[r²SCAN] tetragonal ScAg₄ (space group I4/m, #87), (310) face: surface energy per unit area = 1.33 J/m^2
[r²SCAN with the RPA's correction] monoclinic sodium cuprate(III) (NaCuO₂) (space group C2/m, #12), neutral missing oxygen atom: formation energy of a neutral O vacancy including the random phase approximation correction = 2.19 eV
[r²SCAN+U] orthorhombic In₁₁TiW₁₂O₄₈ (space group Cmmm, #65): shear modulus G = 92 GPa, Young's modulus = 241 GPa
[r²SCAN] tetragonal HfCuGe₂ (space group P4/nmm, #129), (102) face: vacuum work function = 4.50 eV
[r²SCAN] tetragonal CaMg₄Au₂ (space group P4₂/mnm, #136), (701) face: surface energy per unit area = 0.87 J/m^2
[an optimally tuned hybrid (PBE-based, with a spin-orbit correction)] AgO (space group P21/c): offset of the lowest direct gap above the band gap, calculated with the optimally tuned hybrid = 0.25 eV
[r²SCAN] HfCu2P2 (space group P-3m1), (10-11) surface, slab: large: r²SCAN ΔE_ads(Cl) = -1.37 eV
[r²SCAN+rVV10] Sc3GeSe2 (space group C2/m): crystal density = 4.94 g/cm3, energy relative to competing phases = -19 meV per atom, cohesive energy of the solid = 5.31 eV atom⁻¹, Fermi-level density of states = 0.31 per eV per atom
[r²SCAN] tetragonal ordered Cd₀.₂Zn₀.₈O (space group I4̄m2, #119): energy of the next band above the CBM at the same k-point, relative to the CBM = 2.39 eV, minimum VB1–VB2 splitting over states near the VBM = 0.00 eV, minimum eigenvalue of the hole effective-mass tensor = 1.91 mₑ, mh* along the heaviest direction = 2.02 mₑ, absolute VBM offset between spin channels = 0.00 eV, splitting between the top two valence bands at the VBM = 0.00 eV
[r²SCAN] Co4Ga13 (space group C2/m), (11-1) surface: r2SCAN-calculated energy of nondissociative adsorption of N₂ = -1.05 eV
[GGA-PBEsol] orthorhombic ZrFeP (space group Pnma, #62), (101) face, non-spin-polarized: surface energy per unit area = 2.22 J/m^2
[r²SCAN] rhombohedral bismuth, (011̄2) face: vacuum work function = 4.07 eV [experiment: Bi (R-3m): work function = 4.4 eV (average of many determinations)]
[r²SCAN] Pt11CuGe24 (space group P2/m): crystal density = 10.35 g/cm3, energy relative to competing phases = 29 meV per atom, cohesive energy of the solid = 4.71 eV atom⁻¹, Fermi-level density of states = 0.32 per eV per atom
[DFT-LDA] tetragonal TlNiS (space group I4₁/a, #88): volume = 17.7 Å^3/atom
[HSE] double perovskite cesium sodium yttrium fluoride: theoretical Eg^dir = 9.30 eV
[r²SCAN] Cu2MgSnSe4 (space group Pmn21), neutral Se vacancy, Se-rich: ΔEf = 2.02 eV
[r²SCAN] Y4Pt3Ga (space group Pm), (10-1) surface: surface energy per unit area = 1.23 J/m^2
[r²SCANh] rhombohedral Ga₃O₃(AsO₄) (space group R3m, #160), non-spin-polarized: theoretical Eg^dir = 4.57 eV, crystal density = 5.22 g/cm3
[HSE] Ca2PbO4 (space group Pbam): theoretical Eg = 2.87 eV [experiment: optical gap = 2.94 eV (from a Tauc plot, at an unstated temperature, by diffuse reflectance, on a powder)]
[r²SCAN+rVV10] cubic AcTe (space group Fm3̄m, #225): crystal density = 7.94 g/cm3, energy relative to competing phases = -109 meV per atom, cohesive energy of the solid = 4.94 eV atom⁻¹, Fermi-level density of states = 0.62 per eV per atom
[r²SCAN+rVV10] monoclinic CdIn₄Sb₄S (space group Cm, #8), (010) face: ionization energy = 4.95 eV
[GGA-PBEsol] triclinic Cu₃Nb₂O₈ (space group P1̄, #2): total magnetic moment per atom = 0.00 Bohr magnetons per atom
[r²SCAN] hexagonal LaPd₂Ga₃ (space group P6/mmm, #191), (112̄0) face: surface energy per unit area = 1.17 J/m^2
[r²SCAN] rhombohedral GaSiTe (space group R3̄m, #166): formation energy = -0.27 eV atom⁻¹
[HSE] monoclinic Sr₁₅Cu₈CdO₂₄ (space group C2, #5): formation energy = -2.04 eV atom⁻¹
[r²SCAN] hexagonal Tb₂MnIr₃ (space group P6₃/mmc, #194): B0 = 169 GPa
[HSE] rhombohedral CaLa₂Mn₆Rh₇O₂₄ (space group R3̄, #148): theoretical Eg = 1.01 eV
[r²SCAN] orthorhombic YMoC₂ (space group Pnma, #62): crystal density = 6.66 g/cm3, energy relative to competing phases = 29 meV per atom, cohesive energy of the solid = 6.61 eV atom⁻¹, Fermi-level density of states = 0.33 per eV per atom
[r²SCAN+U] ferberite (iron tungstate) (space group P2/c, #13), (010) face: H adsorption energy at an anion site = 0.00 eV
[r²SCAN] hexagonal CePt₂Au₃ (space group P6/mmm, #191), (112̄0) face, slab: large: r²SCAN ΔE_ads(H) = -0.26 eV, CO adsorption energy (r2SCAN) = -1.38 eV, atomic hydrogen adsorption energy minus CO adsorption energy from the r²SCAN meta-GGA = 1.12 eV
[evGW0 from r²SCAN] chalcopyrite cadmium silicon arsenide (space group I4̄2d, #122): minimum direct band gap (evGW0) = 1.61 eV [experiment: band gap = 1.55 eV (chalcopyrite, at Γ)]
[HSE] Ba4Nb2O9 (space group P-62m): theoretical Eg = 4.92 eV